WSi7C8 (P3m1) / M11-L / density of states within about 0.4 eV of the Fermi level 0.120 states/eV per atom
Al3B3Sb4As2 (P3m1), -2.4% (0001) biaxial strain, out-of-plane dimension fixed / r2SCAN+SOC / density of states within about 0.4 eV of the Fermi level 0.128 states/eV per atom / energy relative to the unstrained cell 14.52 meV/atom / mean in-plane stress, positive in tension -4.415 GPa
cadmoselite (CdSe), +6.75% shear deformation between [11-20] and [0001] / DFT-HSE06 / calculated band gap 1.4 eV; vs experiment: unstrained CdSe (hexagonal, P63mc): band gap = 1.7 eV
MgSnTe2 (P4/nmm) / SOGGA / energy of formation -0.5 eV/atom
IAtCl2 (P-1) / HSE06+D3(BJ) / calculated band gap 1.2 eV
As (Pm-3m) / optB88-vdW / volume 21 Å³/atom; vs experiment: As (R-3m): volume = 21.33 Å³/atom (78 K, diffraction)
BaCu2SnGe (I4mm), under biaxial strain of +2.4% in the (001) plane / DFT-r2SCAN / strain normal to the (001) plane -2.270 %
CaHfPb2O6 (F-43m) / SCAN / median energy of the optical transitions 6.472 eV
CoMn (P3m1) / PBEsol+SOC / net moment 0.6 μB/atom
UPtSn (P-62m), uniaxial strain ε = +1.5% along [1-100] / DFT-PBEsol / net moment 0.9 μB/atom
AgAu (Pmma) / rSCAN (remark: doubtful: it includes the strain energy of another functional's geometry) / energy of formation -0.1 eV/atom; vs experiment: Ag0.5Au0.5 (alloy, Fm-3m): formation enthalpy = -0.95 kcal/mol (solid solution)
NbSnS2Se2 (C2/m), +4.5% shear strain between [010] and [001] / r2SCAN+D3(BJ) / mean distance to the nearest neighbour 2.553 Å / shortest distance from Nb to its first shell of neighbours 2.483 Å / longest distance from Nb to its first shell of neighbours 2.607 Å
W2Pt4Ni3 (C2/m), +2.4% uniaxial strain along [100] / DFT-HSE06 / density of states within about 0.2 eV of the Fermi level 0.349 states/eV per atom
Ba2ZnHgO4 (P2/m) / DFT-r2SCAN / volume 23 Å³/atom
In2Ga3As2Bi3 (Imm2), +1.5% (001) biaxial strain, out-of-plane dimension fixed / DFT (LDA) / density of states within about 0.2 eV of the Fermi level 0.114 states/eV per atom
CoMnS3 (P21/m) / PBEsol+SOC / net moment 0.5 μB/atom